Simulation summary

[HSE12s] TaNb₇N₈ (space group P6̄m2, no. 187): atomic volume = 10.4 A^3/atom
[DFT-PBEsol] SrCaSi₂N₂ (space group P2₁/m, no. 11): atomic volume = 16.2 A^3/atom
[DFT (r2SCAN)] LiAlS₂ (lithium aluminum disulfide) (space group I4̄2d, no. 122): atomic volume = 19.9 A^3/atom
[PET-MAD-S 1.6 (machine-learned potential)] TaW2 (space group C2/m): atomic volume = 16.6 A^3/atom
[PET-OMat-S (machine-learned potential)] Ba₄Ir₂CuAu (space group Pm, no. 6): atomic volume = 37.9 A^3/atom
[hybrid DFT (HSE06)] Ba₃Sr₃ZrO₈ (space group C2/m, no. 12): atomic volume = 19.1 A^3/atom
[MACE-MPA-0 (machine-learned potential)] RhWO₅ (space group Pmma, no. 51): atomic volume = 12.0 A^3/atom
[PET-OMAD-S+D3(BJ) (machine-learned potential)] Cu3VSTe3 (space group R3m): atomic volume = 21.5 A^3/atom
[DFT-PBEsol] Mg₄SeO₃ (space group Pm3̄m, no. 221): atomic volume = 12.5 A^3/atom
[DFT-PBEsol] RbPdF₆ (space group R3̄m, no. 166): atomic volume = 16.1 A^3/atom
[DFT (r2SCAN)] Sc2Pd4ZnIn (space group R-3m): atomic volume = 16.6 A^3/atom
[optB88-vdW] Zr₂I₅Br (space group Amm2, no. 38): atomic volume = 37.1 A^3/atom
[PET-OMat-S (machine-learned potential)] Au₃TaSe₄ (space group P4̄3m, no. 215): atomic volume = 29.9 A^3/atom
[DFT-PBEsol] YbNiAl (space group P-62m): atomic volume = 17.1 A^3/atom
[MACE-MPA-0 (machine-learned potential)] Ag₄Hg₂SiGeS₈ (space group Pm, no. 6): atomic volume = 23.6 A^3/atom
[DFT (r2SCAN)] ScPdNi4 (space group F-43m): atomic volume = 12.6 A^3/atom
[r2SCAN+D3(BJ)] Sc₂Sb₂SeS₅ (space group Pm, no. 6): atomic volume = 23.6 A^3/atom
[DFT-PBEsol] ZnCdSi₂As₄ (space group C2, no. 5): atomic volume = 22.6 A^3/atom
[DFT (r2SCAN)] Cs₂InCrI₃Cl₃ (space group Fmm2, no. 42): atomic volume = 37.0 A^3/atom
[PET-OMat-S (machine-learned potential)] Hf₅Zn (space group Cmmm, no. 65): atomic volume = 21.0 A^3/atom
[r2SCAN+D3(BJ)] AuRhO₂ (space group P6₃/mmc, no. 194): atomic volume = 12.6 A^3/atom
[DFT-PBEsol] BaCaSnAs₂ (space group Cmc2₁, no. 36): atomic volume = 29.3 A^3/atom
[DFT (r2SCAN)] CuAgZnGeSe4 (space group C2): atomic volume = 23.3 A^3/atom
[DFT (r2SCAN)] La₂O₃ (lanthanum oxide) (space group R3̄c, no. 167): atomic volume = 17.6 A^3/atom; vs experiment: La2O3 (Ia-3): volume 18.62 Å³/atom (diffraction)
[DFT (r2SCAN)] InSnSb (space group P3m1, no. 156): atomic volume = 29.4 A^3/atom
[DFT-PBEsol] LaYGeSe (space group R3m, no. 160): atomic volume = 26.3 A^3/atom
[DFT (r2SCAN)] Ba2IrAl (space group R3m): atomic volume = 37.4 A^3/atom
[DFT (r2SCAN)] MnCo₂Zn (space group Fm3̄m, no. 225) (remark: doubtful): atomic volume = 11.8 A^3/atom
[DFT-PBEsol] ZnCdW2Se8 (space group P2): atomic volume = 21.8 A^3/atom
[PET-MAD-S 1.6 (machine-learned potential)] Li₂NbF₆ (space group C2/m, no. 12): atomic volume = 10.6 A^3/atom; vs experiment: Li2NbF6 (P-31m): volume 10.95 Å³/atom (diffraction)
[r2SCAN+D3(BJ)] YBiO₄ (space group C2/c, no. 15): atomic volume = 13.1 A^3/atom
[DFT-PBEsol] SnGe3 (space group I-42d): atomic volume = 25.6 A^3/atom